Simulation summary

Zn(OH)Cl(11-22) (space group P63mc) by r2SCAN+rVV10 => surface formation energy 0.47 J m⁻²
chalcopyrite MgSiAs2 by evGW0 => computed E_gap 2.18 eV; vs lab value: optical gap 1.83 eV (at an unstated temperature)
Ti2NbO6 (space group P-31m) by DFT-r2SCAN => photon-energy span of the optically clear window above the lowest-lying plasmon mode 0.00 eV, width of the photon-energy interval showing hyperbolic behaviour 0.00 eV, metric chroma (C*) 13, color coordinate L* 44, redness (a*) -4, colour coordinate b* -12
Zr3SiO8 (space group I-42m) by r2SCANh => mean atomic volume 10.7 Å³/atom